Calculated properties

| Formula | Symmetry | System | Theory | Remark | Result | experimental value |
|---|---|---|---|---|---|---|
| PdAu8 | - | (110) film, about 12 Å thick ({100} on the underlying cubic axes), with Cu for the outermost Au | GGA-PBEsol | - | work function φ 4.4 eV | - |
| BaLaNiRuO6 | I-4 | (100) surface, 5.5 Å film | HSE | doubtful: the run may have ended in a false, metastable or unconverged electronic or spin state | net spin moment 0.3 μB/atom | - |
| PtTiNb2S8 | P3m1 | - | rev-vdW-DF2 | - | average DOS within approximately ±0.4 eV of the Fermi level 0.376 states/eV per atom | - |
| Hf2Ti2GeSi7 | C2 | Al_Ge, substituted fraction x = 1/4 | r²SCAN | - | average DOS within approximately ±0.4 eV of the Fermi level 0.329 states/eV per atom | - |
| V4Au2CN | P-3m1 | - | GGA-PBEsol | - | average DOS within approximately ±0.4 eV of the Fermi level 0.656 states/eV per atom | - |
| (10-10)-oriented NiAuSn6 surface | R-3 | 3.7 Å thick layer | HSE | - | calculated bandgap energy 0.0 eV | - |
| Ta2MoPt | P4/mmm | - | PBEsol+DMFT | - | largest long-lived d-shell local moment in the paramagnetic state 0.058 μB; largest instantaneous d-electron local moment 1.665 μB; quasiparticle mass renormalisation 1.011 | - |
| Cs5AuBr4 | I4/mmm | - | AM05 | - | hole eff. mass (directional harmonic avg.) 0.954 m_e | - |
| MgZn6Se5Te2 | R3m | neutral V_Zn (site 2 of 6), pure-element reservoirs, 42-atom supercell | SevenNet-l3i5+D3(BJ) (machine-learned potential) | - | defect formation enthalpy ΔHf 1.3 eV | - |
| alpha-La2W2O9 | - | As_W (5-fold site), substituted fraction x = 1/4 | HSE | - | calculated largest Eg near the Fermi energy 2.496 eV; calculated highest occupied to lowest unoccupied eigenvalue gap 2.496 eV; total magnetization of the cell 1 μB; maximum local spin moment 0.584 μB | - |
| NbAs | I41md | Pt_As, substituted fraction x = 1/18 | r²SCAN | - | lattice constant a 3.461 Å; lattice parameter c 11.81 Å; average nearest-neighbor distance at the 6-coordinate dopant site 2.672 Å; change in average atomic volume 0.581 % | - |
| W6Nb3Mo3Pt4 | Fmm2 | - | r²SCAN | doubtful: it includes the strain energy of another functional's geometry | E_form -0.1 eV per atom | - |
| Sn2O3 | C2/m | nanosheet, layer number N = 1 | rVV10 | - | electron affinity χ 3.8 eV | - |
| BaIr8P4 | I4/m | - | PET-OMat-S (machine-learned potential) | - | E_form -0.5 eV per atom | - |
| (110)-oriented Sc4NiCu3 surface | P4/mmm | 11.2 Å thick layer | HSE | - | work function φ 3.5 eV | - |
| Ni2PtF8 | C2/m | - | r²SCAN+rVV10 | not the ground state | V/N 11 Å³/atom | - |
| Pb7Se5Te2 | C2/m | - | HSE | - | calculated largest Eg near the Fermi energy 0.804 eV; calculated highest occupied to lowest unoccupied eigenvalue gap 0.804 eV | - |
| Al | I4/mmm | Mg_Al, substituted fraction x = 1/36 | rVV10 | - | average DOS within approximately ±0.4 eV of the Fermi level 0.387 states/eV per atom | - |
| Ta15Sc2Nb13C15 | Cm | pair in the close arrangement | r²SCAN | - | closest separation of the Sc atom pair 3.151 Å | - |
| TiPdNi4 | F-43m | In_Pd, substituted fraction x = 1/4 | AM05 | doubtful: it includes the strain energy of another functional's geometry | substitution energy -0.4 eV | - |
| NbGe2 | P3212 | Mo_Nb, substituted fraction x = 1/9 | r²SCAN | - | substitution energy 0.9 eV | - |
| SrMgZnGe2 | I-4m2 | (100) surface, 4.4 Å film | HSE | - | work function φ 2.9 eV | - |
| γ-CuTi-type TiAg | - | Ta_Ti, substituted fraction x = 1/16 | GGA-PBEsol | - | average DOS within approximately ±0.4 eV of the Fermi level 0.621 states/eV per atom | - |
| Hf2S | P63/mmc | In_Hf, substituted fraction x = 1/16 | HSE | doubtful: it includes the strain energy of another functional's geometry | substitution energy 1.2 eV | - |
| TaMo3S7Te | P3m1 | neutral Ta_Mo (site 3 of 3), 36-atom supercell | HSE | - | average DOS within approximately ±0.4 eV of the Fermi level 0.251 states/eV per atom | - |
| Sn3O4 | P21/c | W_Sn (6-fold site), substituted fraction x = 1/12 | rVV10 | doubtful: the moment doesn't fit the electron count, so bands are partly filled on this k-mesh | calculated largest Eg near the Fermi energy 1.432 eV; calculated highest occupied to lowest unoccupied eigenvalue gap 0.000 eV | Sn3O4 (P21/c): band gap = 2.61 eV (nanostructure, diffuse reflectance) |
| YB2C | Pbam | N_B (next to 1 B and 2 C), substituted fraction x = 1/16 | HSE | - | average DOS within approximately ±0.4 eV of the Fermi level 0.179 states/eV per atom | - |
| Y2IrAl3 | P63/mmc | Ca_Y, substituted fraction x = 1/12 | r²SCAN | - | average DOS within approximately ±0.4 eV of the Fermi level 0.451 states/eV per atom | - |
| Sc3RuCo2Sn3 | P-62m | As_Sn, substituted fraction x = 1/9 | GGA-PBEsol | - | substitution energy -0.8 eV | - |
| LaYSeS | R3m | Hf_Y, substituted fraction x = 1/7 | r²SCAN+SOC | - | substitution energy 2.2 eV | - |
| Mo2Zn | - | (10-10) film, about 12 Å thick ({211} on the underlying cubic axes), with W for the outermost Mo | LDA (VWN) | - | average DOS within approximately ±0.2 eV of the Fermi level 0.755 states/eV per atom | - |
| Ti3Au3Zn3AlGa2 | P-1 | - | BEEF-vdW | - | V/N 16 Å³/atom | - |